Computed values

formula & space group & case & experiment & method & remark & result \\
\hline
Ta2SrN2 & R-3m, no. 166 & - & - & r2SCAN & - & volume 14.3 Å³ per atom \\
Ca3SrN2F2 & P-4m2, no. 115 & - & - & HSE06 & - & computed band gap E_g 2.07 eV \\
GaSi2As & Pmn21 & - & - & G0W0 with spin-orbit coupling & - & computed band gap E_g 1.50 eV \\
CuMnS2 & C2/m & - & - & the study of a magnetic slab (r2SCAN) & - & m_surf − m_bulk for the most magnetic element -0.20 Bohr magnetons \\
wurtzite-derived MoZn3N4 & - & - & volume = 12.33 Å³/atom (295 K, diffraction) & r2SCANh & - & volume 12.1 Å³ per atom \\
cubic cadmium sulfide(1 1 0) surface & F-43m, no. 216 & - & CdS (phase not stated): ionisation energy = 6.7 eV (single crystal, (110) face, 1x1 surface) & r2SCAN+rVV10 & - & ionization potential 6.27 eV \\
4Hb-tantalum diselenide & - & - & TaSe2 (α): density = 8.6 g/cm³ & r2SCAN+rVV10 & - & ρ_calc 8.52 g/cm3; decomposition energy (negative if stable) 9 meV per atom; E_coh 5.51 eV/atom; electronic DOS g(E_F) 0.44 per eV per atom \\
TiZr2Pb3O12 & Pc, no. 7 & - & - & DD-RSH-CAM with spin-orbit coupling & - & computed difference between the lowest direct and fundamental band gaps (E_dir − E_g) in DD-RSH-CAM 0.00 eV \\
Na3VO4 & Pnma & (011) surface & - & r2SCAN & perhaps lowered by a distortion & E_surf 0.49 J/m² \\
CdNi12O16H10F4 & C2/m, no. 12 & - & - & r2SCAN+U & the magnetic order is undecided & net magnetization 0.19 μB/atom \\
AlMo2B2 & P4/mbm, no. 127 & - & - & r2SCAN & - & net magnetization 0.00 μB/atom \\
Al23LuB48 & P6/mmm, no. 191 & - & - & r2SCAN & - & formation enthalpy -0.07 eV/atom \\
Ca8O7(O2) & Immm & (110) surface & - & r2SCAN+rVV10 & - & E_surf 0.74 J/m² \\
BiSb7Te12 & C2/m, no. 12 & bromine replacing tellurium (Br_Te) & - & a hydrogen-like model (on r2SCAN+rVV10's band mass) & a hydrogen-like estimate & min(E_T − E_V, E_C − E_T) for the deepest defect level in HSE06 0.00 eV; E_C − E_D for Br (HSE06) 0.00 eV \\
BaCd4Al12Se9S12 & Pmn21 & neutral Cd vacancy & - & r2SCAN+rVV10 & - & M_tot(with vacancy) − M_tot(pristine) 0.00 Bohr magnetons \\
NbBaF6 & R-3m, no. 166 & - & - & r2SCAN & the magnetic order is undecided & net magnetization 0.12 μB/atom \\
NiLa4SrS4 & Cmcm, no. 63 & - & - & PBEsol & - & bulk modulus K 70 GPa \\
cubic double perovskite AlSr2SbO6(1 1 0) surface & - & - & - & r2SCAN & - & E_surf 1.59 J/m² \\
PbZrO3 & Amm2 & - & - & r2SCAN & - & net magnetization 0.00 μB/atom \\
silicon ditelluride & Ibam, no. 72 & - & - & r2SCAN & - & volume 37.6 Å³ per atom \\
Bi3AlTi5 & P6_3/mcm, no. 193 & - & - & r2SCAN & - & shear modulus 60 GPa; Young's modulus of elasticity 151 GPa \\
Sc2NCl2 & P-3m1, no. 164 & - & - & r2SCAN+rVV10 & - & formation enthalpy -2.34 eV/atom \\
IrZn2TlSe4 & P-3m1, no. 164 & - & - & HSE06 & - & computed minimum direct band gap 2.37 eV; computed band-gap energy (incl. SOC) 1.15 eV; ρ_calc 7.57 g/cm3; decomposition energy (negative if stable) 21 meV per atom \\
bismuth dioxide & C2/c, no. 15 & - & - & r2SCAN & - & depth of the in-gap state of the self-trapped hole 0.72 eV; E_ST(h⁺) 0.22 eV \\
GaHfSb & P4/nmm, no. 129 & interstitial hydrogen (H_i) & - & r2SCAN+rVV10 & - & binding energy of a single interstitial H atom 0.28 eV; change in cell volume induced by one extra hydrogen atom 1.9 Å^3; ΔM_tot of the cell on adding one H atom 0.00 Bohr magnetons \\
OsSeS & P2_13, no. 198 & - & - & HSE06 & - & computed minimum direct band gap 0.86 eV; computed band-gap energy (incl. SOC) 0.44 eV \\
indium monotelluride & R-3m, no. 166 & - & - & r2SCAN+rVV10 & - & net magnetization 0.00 μB/atom \\
Zr3Te2 & I4/mmm, no. 139 & - & - & optB86b-vdW & - & volume 25.1 Å³ per atom \\
CdPt4NaB2 & I-42m, no. 121 & - & - & r2SCAN & - & formation enthalpy -0.37 eV/atom \\
GaZnBa3 & Cmcm, no. 63 & - & - & r2SCAN+rVV10 & - & ρ_calc 4.70 g/cm3; decomposition energy (negative if stable) 24 meV per atom; E_coh 2.54 eV/atom; electronic DOS g(E_F) 0.61 per eV per atom \\
RbLiSn2 & C2/c & - & - & r2SCAN+rVV10 & - & formation enthalpy -0.27 eV/atom \\
BiZrTh(1 1 2) surface & I4/mmm, no. 139 & - & - & PBEsol & - & work function φ 3.62 eV \\